Relaxed structures from a DFT study of As on O's site in HfZrO4 (Cmmm)

They can include metastable forms and reference structures, such as a clean host or a free molecule. Learned potentials proposed many of the starting structures, and made any amorphous part.

A periodic cell (AsHf12O47Zr12, charge +7), relaxed in HSE06 with forces of up to 0.17 eV/Å left:
72
Lattice="6.855 -6.8707 0 -6.855 -6.8707 0 0 0 -9.7154" pbc="T T T"
O -1.347 -10.443 -9.713
Hf 3.66 -9.959 -9.711
O 4.655 -6.976 -9.711
O 2.076 -6.93 -9.714
Hf 0.037 -6.806 -9.714
Hf 3.379 -3.487 -9.714
O 1.327 -3.439 -9.713
O -1.274 -3.324 -9.712
Hf -0.324 -0.396 -9.713
O 0.513 -12.528 -8.512
O -3.854 -4.933 -8.508
O -3.386 -8.965 -8.116
O -0.126 -8.176 -8.093
O 0.034 -5.577 -8.076
O 3.357 -4.75 -8.08
Zr -0.225 -10.132 -8.008
O 3.421 -8.962 -8.035
Zr 3.345 -6.792 -8.034
Zr 0.064 -3.522 -8.04
O 0.048 -1.382 -8.048
Zr -3.101 -7.001 -7.937
O 1.258 -10.338 -6.559
O -4.652 -6.89 -6.557
O 4.883 -6.78 -6.561
O -1.435 -3.547 -6.539
O -1.391 -10.381 -6.439
Hf 3.335 -10.241 -6.406
Hf -6.734 -6.949 -6.428
Hf 0.13 -6.885 -6.412
O 2.18 -6.907 -6.396
O -2 -6.812 -6.375
O 1.27 -3.427 -6.413
Hf 3.335 -3.424 -6.432
O 0.139 -12.468 -4.856
Zr 0.017 -10.36 -4.858
O -3.453 -8.952 -4.856
O 0.057 -8.248 -4.857
Zr -3.49 -6.844 -4.855
Zr 3.651 -6.791 -4.856
O 0.055 -5.554 -4.859
O 3.413 -4.763 -4.858
O -3.549 -4.736 -4.856
Zr -0.165 -3.513 -4.856
O 0.021 -1.328 -4.851
O 3.438 -8.987 -4.849
O -1.394 -10.385 -3.281
Hf 3.332 -10.255 -3.293
Hf -6.73 -6.936 -3.272
Hf 0.134 -6.882 -3.303
O 2.182 -6.903 -3.314
O -1.994 -6.809 -3.348
O 1.269 -3.432 -3.298
Hf 3.332 -3.428 -3.283
O 1.252 -10.333 -3.154
O -4.648 -6.893 -3.153
O -1.434 -3.551 -3.172
O 4.883 -6.777 -3.149
Zr -3.087 -7.006 -1.785
Zr -0.235 -10.129 -1.709
O 3.424 -8.963 -1.675
Zr 3.348 -6.794 -1.676
Zr 0.063 -3.521 -1.669
O 0.05 -1.382 -1.663
O -3.378 -8.969 -1.6
O -0.14 -8.172 -1.624
O 0.034 -5.577 -1.636
O 3.358 -4.751 -1.632
O 0.503 -12.526 -1.227
O -3.853 -4.929 -1.234
As 1.666 -11.901 -0.013
O 1.318 -10.232 -0.008
O -2.12 -6.83 0.001

A periodic cell (AsHf12O47Zr12, charge +6, net moment 1 μB), relaxed in HSE06 with forces of up to 0.28 eV/Å left:
72
Lattice="6.855 -6.8707 0 -6.855 -6.8707 0 0 0 -9.7154" pbc="T T T"
Hf 3.637 -9.966 -9.714
O 4.649 -6.987 -9.714
O 1.329 -3.454 -9.714
O -1.282 -3.325 -9.714
Hf -0.319 -0.339 -9.714
O 0.377 -12.458 -8.424
O -3.745 -4.857 -8.417
O -3.423 -8.953 -8.108
O -0.061 -8.206 -8.097
O 0.012 -5.582 -8.084
O 3.376 -4.747 -8.09
Zr 0.06 -3.516 -8.051
O 0.053 -1.37 -8.062
Zr -0.175 -10.195 -8.024
O 3.411 -8.949 -8.029
Zr 3.336 -6.795 -8.037
Zr -3.133 -6.977 -7.948
O -4.669 -6.866 -6.551
O 4.859 -6.79 -6.556
O -1.378 -10.38 -6.462
O 1.273 -10.337 -6.526
O -1.414 -3.53 -6.534
Hf 3.348 -10.273 -6.43
Hf -6.757 -6.915 -6.449
Hf 0.113 -6.889 -6.423
O 2.162 -6.888 -6.4
O -2.017 -6.838 -6.39
O 1.283 -3.439 -6.424
Hf 3.35 -3.433 -6.438
O 0.109 -12.454 -4.857
Zr 0.012 -10.347 -4.858
O -3.449 -8.959 -4.857
O 3.442 -8.999 -4.854
O 0.037 -8.241 -4.857
Zr -3.499 -6.854 -4.854
Zr 3.626 -6.819 -4.857
O 0.036 -5.556 -4.858
O -3.512 -4.755 -4.857
O 3.426 -4.767 -4.857
Zr -0.142 -3.495 -4.857
O 0.022 -1.315 -4.855
O -1.38 -10.381 -3.255
Hf 3.347 -10.281 -3.277
Hf -6.756 -6.911 -3.26
Hf 0.115 -6.888 -3.291
O 2.163 -6.887 -3.313
O -2.014 -6.836 -3.326
O 1.283 -3.441 -3.289
Hf 3.349 -3.434 -3.276
O 1.272 -10.334 -3.188
O -4.67 -6.866 -3.16
O 4.859 -6.789 -3.158
O -1.413 -3.529 -3.179
Zr -3.13 -6.978 -1.77
Zr -0.178 -10.195 -1.692
O 3.412 -8.948 -1.684
Zr 3.337 -6.795 -1.676
Zr 0.06 -3.515 -1.662
O 0.053 -1.369 -1.651
O -3.421 -8.954 -1.607
O -0.064 -8.205 -1.618
O 0.011 -5.581 -1.63
O 3.377 -4.746 -1.623
O 0.371 -12.458 -1.297
O -3.742 -4.853 -1.307
O -1.353 -10.37 0.001
O 1.362 -10.37 -0.003
O -2.122 -6.864 0
O 2.074 -6.913 0.001
Hf 0.028 -6.841 0.001
As -5.11 -5.195 -0.003
Hf 3.387 -3.458 0.001

A periodic cell (AsHf12O47Zr12, charge +7), relaxed in DD-RSH-CAM with forces of up to 0.27 eV/Å left:
72
Lattice="6.855 -6.8707 0 -6.855 -6.8707 0 0 0 -9.7154" pbc="T T T"
O -1.335 -10.411 -9.714
Hf 3.665 -9.979 -9.712
O 4.641 -6.97 -9.712
O 2.074 -6.911 -9.714
Hf 0.035 -6.787 -9.714
O 1.327 -3.435 -9.713
O -1.268 -3.332 -9.713
Hf -0.34 -0.396 -9.714
O 0.522 -12.546 -8.518
O -3.863 -4.955 -8.522
O -3.394 -8.972 -8.116
O -0.104 -8.163 -8.096
O 0.025 -5.568 -8.077
O 3.372 -4.754 -8.082
Zr -0.211 -10.109 -8.011
O 3.417 -8.979 -8.046
Zr 3.342 -6.797 -8.035
Zr 0.069 -3.516 -8.042
O 0.036 -1.378 -8.048
Zr -3.113 -7.011 -7.937
O 1.26 -10.33 -6.552
O 4.87 -6.796 -6.554
O -4.654 -6.896 -6.542
O -1.425 -3.531 -6.532
O -1.378 -10.367 -6.449
Hf 3.34 -10.23 -6.4
Hf -6.739 -6.953 -6.426
Hf 0.126 -6.877 -6.414
O 2.177 -6.9 -6.402
O -2.009 -6.817 -6.389
O 1.274 -3.432 -6.418
Hf 3.343 -3.428 -6.435
O 0.118 -12.471 -4.856
Zr 0.016 -10.357 -4.857
O -3.445 -8.96 -4.857
O 0.05 -8.236 -4.857
Zr -3.482 -6.848 -4.855
Zr 3.637 -6.781 -4.856
O 0.043 -5.554 -4.858
O 3.425 -4.756 -4.858
O -3.534 -4.731 -4.856
Zr -0.15 -3.513 -4.855
O 0.023 -1.326 -4.852
O 3.433 -8.983 -4.848
O -1.382 -10.369 -3.27
Hf 3.337 -10.243 -3.299
Hf -6.735 -6.943 -3.276
Hf 0.129 -6.875 -3.301
O 2.179 -6.897 -3.308
O -2.002 -6.816 -3.333
O 1.272 -3.435 -3.294
Hf 3.341 -3.43 -3.28
O 1.255 -10.326 -3.161
O -4.652 -6.899 -3.169
O 4.87 -6.793 -3.156
O -1.424 -3.535 -3.179
Zr -3.102 -7.015 -1.785
Zr -0.221 -10.107 -1.706
O 3.42 -8.979 -1.664
Zr 3.345 -6.798 -1.675
Zr 0.067 -3.515 -1.669
O 0.037 -1.379 -1.663
O -3.388 -8.974 -1.6
O -0.113 -8.16 -1.621
O 0.025 -5.568 -1.637
O 3.372 -4.754 -1.631
O 0.513 -12.545 -1.217
O -3.862 -4.95 -1.218
As 1.66 -11.92 -0.013
O 1.316 -10.256 -0.007
O -2.132 -6.849 -0.001
Hf 3.385 -3.498 0.001

A periodic cell (AsHf12O47Zr12, charge +6, net moment 1 μB), relaxed in DD-RSH-CAM with forces of up to 0.27 eV/Å left:
72
Lattice="6.855 -6.8707 0 -6.855 -6.8707 0 0 0 -9.7154" pbc="T T T"
O -1.344 -10.35 -9.714
Hf 3.638 -9.984 -9.714
O 4.644 -6.987 -9.714
O -2.129 -6.876 -9.713
Hf 3.393 -3.476 -9.714
O -1.275 -3.333 -9.714
Hf -0.323 -0.335 -9.714
O 0.392 -12.455 -8.438
O -3.763 -4.871 -8.432
O -3.425 -8.964 -8.11
O -0.048 -8.194 -8.099
O 0.011 -5.575 -8.083
O 3.386 -4.753 -8.088
Zr 0.061 -3.511 -8.052
O 0.044 -1.363 -8.062
Zr -0.166 -10.178 -8.028
O 3.409 -8.963 -8.035
Zr 3.338 -6.803 -8.043
Zr -3.15 -6.986 -7.947
O 4.847 -6.8 -6.55
O -1.368 -10.37 -6.47
O 1.273 -10.327 -6.52
O -4.677 -6.876 -6.537
O -1.404 -3.52 -6.528
Hf 3.352 -10.267 -6.424
Hf -6.762 -6.921 -6.444
Hf 0.107 -6.881 -6.424
O 2.163 -6.883 -6.406
O -2.021 -6.84 -6.405
O 1.284 -3.443 -6.428
Hf 3.357 -3.437 -6.44
O 0.095 -12.454 -4.857
Zr 0.01 -10.342 -4.858
O -3.442 -8.968 -4.856
O 3.433 -9.001 -4.855
O 0.034 -8.23 -4.857
Zr -3.487 -6.857 -4.861
Zr 3.618 -6.817 -4.855
O 0.028 -5.554 -4.857
O -3.505 -4.752 -4.856
O 3.435 -4.765 -4.858
Zr -0.132 -3.494 -4.856
O 0.026 -1.312 -4.856
Hf 3.35 -10.272 -3.283
Hf -6.761 -6.917 -3.267
Hf 0.107 -6.88 -3.29
O 2.162 -6.882 -3.307
O -2.024 -6.84 -3.31
O 1.284 -3.444 -3.285
Hf 3.356 -3.439 -3.275
O -1.369 -10.37 -3.247
O 1.271 -10.326 -3.195
O -4.673 -6.876 -3.178
O 4.849 -6.798 -3.162
O -1.405 -3.52 -3.184
Zr -3.149 -6.987 -1.763
Zr -0.169 -10.177 -1.687
O 3.41 -8.963 -1.677
Zr 3.339 -6.803 -1.671
Zr 0.061 -3.511 -1.662
O 0.045 -1.363 -1.651
O -3.424 -8.965 -1.605
O -0.051 -8.193 -1.616
O 0.01 -5.574 -1.63
O 3.386 -4.752 -1.625
O 0.388 -12.455 -1.284
O -3.761 -4.866 -1.294
O 1.355 -10.382 -0.003
O 2.074 -6.902 0
Hf 0.031 -6.826 0.001
As -5.109 -5.198 -0.003
O 1.329 -3.45 0.001
